DFT results

Task: estimate the PBE+D3(BJ) result for Sn$_{2}$S$_{3}$Se (Cm, no. 8) (Cm chemical order, 38% hetero-pairs).
Answer: average volume per atom 23.3 A^3/atom

Task: estimate the GFN1-xTB (tight binding) result for Ge$_{3}$Sn (P$\bar{4}$m2, no. 115) (+1% (100) biaxial strain).
Answer: average volume per atom 26.3 A^3/atom

Task: estimate the PBEsol+D3(BJ) result for PbSi$_{2}$C$_{3}$ (Imm2, no. 44).
Answer: average volume per atom 12.3 A^3/atom

Q: What does MACE-MPA-0 (machine-learned potential) give for Li4CaSe2I2 (P4/mmm)?
A: The average volume per atom is 27.5 A^3/atom.

Task: estimate the r2SCAN+D3(BJ) result for the cadmium tin oxide CdSnO$_{2}$ (P2$_{1}$/m, no. 11).
Answer: average volume per atom 16.8 A^3/atom

Q: What does PBEsol give for TiTaSiGe (Pmmm, no. 47) (+0.75% (001) biaxial strain)?
A: The average volume per atom is 15.5 A^3/atom.

Task: estimate the r2SCAN result for PZT 50/50 (Fm$\bar{3}$m, no. 225) (under 7.5 GPa).
Answer: average volume per atom 12.8 A^3/atom

Q: What does PET-OMat-S (machine-learned potential) give for the Ni-Cd-Ga-Bi compound NiCdGa$_{4}$Bi$_{4}$ (C222, no. 21)?
A: The average volume per atom is 25.7 A^3/atom.

Q: What does PBE give for the titanium bismuth ruthenium oxide TiBiRu$_{2}$O$_{6}$ (R3, no. 146)?
A: The average volume per atom is 12.0 A^3/atom.

Q: What does MACE-MPA-0 (machine-learned potential) give for the Pt-Al compound Pt$_{2}$Al$_{3}$ (P$\bar{3}$m1, no. 164)?
A: The average volume per atom is 16.2 A^3/atom.

Q: What does PBEsol give for HfTiN2 (P4/mmm)?
A: The average volume per atom is 10.5 A^3/atom.

Q: What does LDA give for Zn2NF (P-4m2) (at 5 GPa)?
A: The average volume per atom is 12.7 A^3/atom.

Q: What does PBEsol give for SnGe$_{4}$Te$_{5}$ (Cm, no. 8)?
A: The average volume per atom is 27.1 A^3/atom.

Task: estimate the r2SCAN result for the W-Mo compound WMo$_{3}$ (C2/m, no. 12) (-0.5% (010) biaxial strain).
Answer: average volume per atom 15.7 A^3/atom

Q: What does PBE give for TiGeSi (F222, no. 22) (+3% axial strain in the [001] direction)?
A: The average volume per atom is 15.5 A^3/atom.

Q: What does AM05 give for WAl (P-6m2)?
A: The average volume per atom is 15.2 A^3/atom.

Task: estimate the PBEsol result for wurtzite lithium bromide.
Answer: average volume per atom 24.5 A^3/atom
As measured, LiBr (Fm-3m) has a volume of 20.81 Å³/atom (diffraction).

Q: What does revPBE give for the barium zirconium niobium oxide Ba$_{2}$ZrNbO$_{6}$ (P4/mmm, no. 123) (-1.5% axial strain in the [001] direction)?
A: The average volume per atom is 14.7 A^3/atom.

Task: estimate the PBEsol result for HfNbSi4 (Amm2).
Answer: average volume per atom 15.3 A^3/atom

Q: What does PBEsol give for Cs$_{2}$AuSbBr$_{6}$ (P4/mmm, no. 123)?
A: The average volume per atom is 34.3 A^3/atom.

Q: What does PET-OMat-S (machine-learned potential) give for Ga$_{5}$SbAs$_{6}$ (P3m1, no. 156)?
A: The average volume per atom is 25.5 A^3/atom.

Q: What does Tersoff (force field) give for SiGe (Ama2) (-0.8% uniaxial strain along [100])?
A: The average volume per atom is 21.2 A^3/atom.

Task: estimate the PBE result for In$_{5}$P$_{2}$As$_{2}$Sb (Imm2, no. 44) (-3% (001) biaxial strain).
Answer: average volume per atom 28.7 A^3/atom

Q: What does PBEsol give for the scandium aluminum bismuth oxide Sc$_{2}$AlBiO$_{6}$ (R3, no. 146) (R3 chemical order, 100% hetero-pairs)?
A: The average volume per atom is 11.8 A^3/atom.

Q: What does rigid-ion Morse (force field) give for the strontium tin titanium oxide Sr$_{2}$SnTiO$_{6}$ (I4/m, no. 87) (-0.5% (100) biaxial strain)?
A: The average volume per atom is 12.6 A^3/atom.

Q: What does GFN1-xTB (tight binding) give for WNb$_{3}$Se$_{7}$Te (P3m1, no. 156) (-0.75% (0001) biaxial strain)?
A: The average volume per atom is 17.5 A^3/atom.

Task: estimate the PBEsol result for B1 sodium hydride.
Answer: average volume per atom 13.8 A^3/atom
When it is measured, the volume is 14.53 Å³/atom (diffraction).

Q: What does PBEsol give for Cd$_{2}$STe (P3m1, no. 156)?
A: The average volume per atom is 29.4 A^3/atom.

Q: What does r2SCAN give for the lead tin zirconium oxide Pb$_{2}$SnZrO$_{6}$ (P4/mmm, no. 123)?
A: The average volume per atom is 14.0 A^3/atom.

Q: What does PET-OMat-S+D3(BJ) (machine-learned potential) give for cubic calcium fluoride?
A: The average volume per atom is 13.7 A^3/atom.
As measured, it has a volume of 13.50 Å³/atom (100 K, diffraction).

Q: What does PET-MAD-S 1.6 (machine-learned potential) give for Cs2AgTaS4 (Fddd)?
A: The average volume per atom is 33.0 A^3/atom.
Experimentally, it has a volume of 32.40 Å³/atom (diffraction).

Task: estimate the PBE result for NiAs-type chromium monotelluride (remark: not the ground state).
Answer: average volume per atom 22.3 A^3/atom
Experiment gives it a volume of 21.31 Å³/atom (diffraction).